Computed values

With HSE06, we obtain for Na2PbSiSe4 (space group I-42m) a heat of formation of -0.8 eV/atom. With PBEsol, we obtain for Co3Pd2Pt3 (space group P3m1) a cell volume per atom of 13 A^3/atom. Calculations on the Ta-Pd compound TaPd (space group P4/nmm) with LDA yield a mean density of states in a window of roughly ±0.2 eV centred on E_F of 0.568 states/eV per atom, a Fermi velocity averaged over the Fermi surface of 4.470 10⁵ m/s, a G_H of 69.70 GPa, a Hill Young's modulus E_H of 191.2 GPa, a C11 of 294.8 GPa and a C12 of 267.2 GPa. With PBEsol+DMFT, we obtain for yttrium nickel carbide (YNi2C2) (space group Fddd) a calculated E_g of 0.0 eV. Calculations on zirconium titanium oxide (Zr3TiO8) (space group P-43m) (-1.2% (001) biaxial strain) with rigid-ion Morse (force field) yield a cell volume per atom of 11 A^3/atom. With HSE06, we obtain for mercury zinc selenide (HgZnSe2) (space group Cm) (54% unlike-species pairs, Cm ordering) (remark: doubtful: it includes the strain energy of another functional's geometry) an energy relative to the Cm ordering with 58% unlike pairs of 8.270 meV per atom. With r²SCAN, we obtain for strontium zirconium lead oxide (Sr2ZrPbO6) (space group Pmma) (remark: doubtful) a m_h* (harmonic average over directions) of 2.694 m0. Calculations on stannous sulfide (space group P-6m2) with LDA yield a cell volume per atom of 22 A^3/atom. When SnS (Pnma) is measured, the volume is 24.31 Å³/atom (diffraction). With HSE06, we obtain for MgSn3C4N8 (space group R-3m) a calculated E_g^dir of 2.744 eV, a m_h* (harmonic average over directions) of 0.535 m0, a G_H of 25.65 GPa, a Hill Young's modulus E_H of 68.55 GPa, a C11 of 90.86 GPa and a C12 of 39.96 GPa. Calculations on MgHg3SSe3 (space group P3m1) with PBEsol (remark: without LO-TO splitting) yield a highest phonon wavenumber at q = 0 (without LO–TO splitting) of 283 cm^-1. With MACE-MPA-0+D3(BJ) (machine-learned potential), we obtain for Cu2SrCaMg2Si2N6 (space group C2) a lowest Γ-point phonon frequency excluding acoustic modes (imaginary reported as negative) of 92.56 cm^-1. With HSE06, we obtain for strontium copper fluoride (Sr2CuF6) (space group Cmce) a largest on-site spin moment of 0.803 Bohr magnetons. Calculations on MgHg3STe3 (space group Pmm2) with PET-OMAD-S (machine-learned potential) yield a lowest Γ-point phonon frequency excluding acoustic modes (imaginary reported as negative) of 11.16 cm^-1. Calculations on the Ba-Ag-Al-Ga compound BaAgAlGa2 (space group Imm2) (in the BaAgInGa2 lattice) with rMS-RPBEl yield a mean density of states in a window of roughly ±0.2 eV centred on E_F of 0.422 states/eV per atom. With PBEsol, we obtain for Lu6AsS4 (space group Cmcm) a cell volume per atom of 20 A^3/atom. Calculations on the Co-Ga compound CoGa2 (space group Fddd) with r²SCAN (remark: doubtful: two programs disagree under PBEsol) yield a mean density of states in a window of roughly ±0.4 eV centred on E_F of 0.577 states/eV per atom. With HSE06, we obtain for CoAg3Cu4 (space group P2/m) (remark: doubtful: it includes the strain energy of another functional's geometry) a heat of formation of 0.1 eV/atom. Calculations on rubidium lithium zirconium selenide (Rb2Li2ZrSe4) (space group C222) with PBEsol yield a m_h* (harmonic average over directions) of 0.908 m0, a G_H of 9.71 GPa, a Hill Young's modulus E_H of 24.46 GPa, a Poisson's ratio ν_H in the Hill approximation of 0.259 and a longitudinal sound speed in the polycrystalline material of 2.823 km/s. Calculations on iron germanide (Fe3Ge2) (space group R-3m) (spin-parallel state) with PBEsol yield a total magnetic moment per atom of 1.0 μB per atom. Measurements on Fe1.5Ge (alloy, Ni2In type, P63/mmc) find a saturation moment per atom of 0.84 μB. Calculations on HgCoC4N4Se4 (space group I-4) (+0.8% (001) biaxial strain) with HSE06 yield a strain along the (001) plane normal of -1.038 %. With r2SCAN-L, we obtain for hafnium zirconium molybdenum telluride (HfZrMoTe6) (space group P3m1) a mean density of states in a window of roughly ±0.2 eV centred on E_F of 0.405 states/eV per atom. Calculations on Cs3Rb3Bi2 (space group P3m1) (-0.8% biaxial strain in the (0001) plane) with r²SCAN yield a cell volume per atom of 54 A^3/atom. Calculations on monostrontium ruthenate (space group Pnma) with vdW-DF-cx yield a total magnetic moment per atom of 0.4 μB per atom. Experiment gives SrRuO3 (Pnma) a saturation moment per atom of 0.32 μB. With HSE06, we obtain for Hf7ZrC2N2 (space group Pmm2) (remark: doubtful: it includes the strain energy of another functional's geometry) a heat of formation of -1.1 eV/atom.